PBE predicts that Al₂PSb in No. 8 has an avg. distance from Al to its 4 NNs of 2.541 angstrom.
PBEsol gives a Hf₃N₂Ti(010) slab in No. 38 (11.2 Å slab) an avg. NN distance rNN of 2.146 angstrom, an extent of the slab's atomic coordinates along the surface normal of 10.32 angstrom and a shortest interatomic distance of 2.077 angstrom.
r2SCAN+rVV10 predicts that ferroelectric lithium tantalate has an enthalpy of formation of -2.98 eV/atom. When it is measured, the formation enthalpy is -1419.2 kJ/mol (hexagonal, 298 K).
PBE gives V_{S}⁰ in B1 lead sulfide (calculated in a cell of 32 atoms) a mean outward displacement of first-shell atoms from the defect site of 0.019 angstrom and a greatest distance moved by any host atom of 0.019 angstrom.
RPBE gives a GeN₂OSi(010) slab in No. 8 (6.0 Å slab) a VBM depth below vacuum of 6.26 eV.
PBE gives the (010) surface of SiGe in Imm2 (19.4 Å film, hydrogen-capped) a VBM depth below vacuum of 4.29 eV.
PBEsol gives NiPd₂RuSi₈ in No. 8 a mean atomic volume of 14.8 Å³ per atom.
PBEsol predicts that the (110) surface of L10 FePt in P4/mmm (7.6 Å film) has a net magnetization of 1.68 Bohr magnetons per atom.
LDA predicts that AlC₄Hf₂Ti in No. 47 has a density of states N(E) averaged over approximately EF ± 0.4 eV of 0.291 states/eV per atom.
PBE gives a (001)-oriented slab of AsCo₂Ga (thickness ≈ 9 Å, indices referred to the ordered cell, Ni substituted for the outermost Co) a density of states N(E) averaged over approximately EF ± 0.2 eV of 0.742 states/eV per atom.
HSE06@PBE predicts that a (110) slab of sphalerite (zinc sulfide) (15.4 Å slab) has a calculated bandgap energy of 3.48 eV. In experiments on bulk ZnS (sphalerite, F-43m), the band gap is 3.54 eV (298 K).
MACE-MPA-0 (machine-learned potential) predicts that GePb₂Se₄Sn in No. 123 has a bulk modulus B0 of 48 GPa.
PBEsol gives NbO₈V₃ in No. 21 a crystallographic density Dx of 4.581 g/cm3, an avg. NN distance rNN of 1.922 angstrom, a cell length a of 5.357 angstrom, a unit cell dimension b of 9.438 angstrom, a lattice parameter c of 5.358 angstrom and an avg. distance from V to its 6 NNs of 1.937 angstrom.
LDA predicts that Sb_{Si} (next to 4 Sn) in GeSiSn₂ in No. 156 (1 of 8 replaced) has a substitution energy of 0.33 eV.
rev-vdW-DF2 predicts that the (100) surface of matlockite-type BaFCl in P4/nmm (8.9 Å film) has an electron affinity (EA) of 1.65 eV.
SevenNet-l3i5 (machine-learned potential) gives InN₂OP in No. 8 a G_VRH of 37.65 GPa, a Hill-averaged Young's modulus of 100.5 GPa, a maximum zone-centre phonon frequency ω_max of the modelled cell of 1096 cm-1, a Poisson's ratio νH in the Hill approximation of 0.335, a longitudinal sound velocity vl (polycrystalline) of 5.746 km s⁻¹ and an aggregate shear-wave velocity VS of 2.863 km s⁻¹.
WC predicts that an oP10-iron tetraboride(010) slab (5.3 Å slab) has a density of states N(E) averaged over approximately EF ± 0.2 eV of 0.491 states/eV per atom.
PBEsol predicts that 1T-NiTe2 in P-3m1 has a mean atomic volume of 21.8 Å³ per atom. In the lab, it shows a volume of 22.94 Å³/atom (diffraction).
LDA gives a neutral As-on-W antisite in TaWAs4 in Cm (36-atom cell, from the pure elements) (remark: doubtful: it includes the strain energy of another functional's geometry) a defect formation energy of 1.52 eV.
MACE-MPA-0 (machine-learned potential) gives AlInN₈Sc₂Y₄ in No. 1 a G_VRH of 96.53 GPa, a Hill-averaged Young's modulus of 237.6 GPa, a maximum zone-centre phonon frequency ω_max of the modelled cell of 587.4 cm-1, a mixing energy relative to Y₂ScInN₄ and Y₂ScAlN₄ in the Cm structure of -1.672 meV/atom, a Poisson's ratio νH in the Hill approximation of 0.231 and a longitudinal sound velocity vl (polycrystalline) of 7.101 km s⁻¹.
revPBE predicts that V_{Si}⁰ (site 3 of 4) in HfSi₄Ti in No. 38 (30-atom cell, μi = μi(pure element)) (remark: doubtful: it includes the strain energy of another functional's geometry) has a defect formation energy of 1.25 eV.
rev-vdW-DF2 gives GaS₄Sb₃Te₂ in No. 8 a mean atomic volume of 26.0 Å³ per atom.
PBE+D3(BJ) gives HfTiCl8 in P2 a cell length a of 6.050 angstrom, a unit cell dimension b of 7.278 angstrom and a lattice parameter c of 6.199 angstrom.
EAM (force field) predicts that Al₄AuCu in No. 97 has a lowest zone-center optical phonon frequency (negative if imaginary) of 14.46 cm-1.